Simulation summary

Task: estimate the PET-OMat-S (machine-learned potential) result for trigonal TaSi2C3 [No. 156] (remark: without LO-TO splitting).
Answer: highest zone-center phonon 790 cm-1

Task: estimate the r2SCAN result for cubic HgTe [No. 216] (under an applied pressure of 4 GPa) (remark: without LO-TO splitting).
Answer: highest zone-center phonon 122 cm-1
In experiments on HgTe (zinc blende, F-43m), the highest zone-centre phonon is 116 cm⁻¹ (film, 1.5 K, resonant Raman scattering).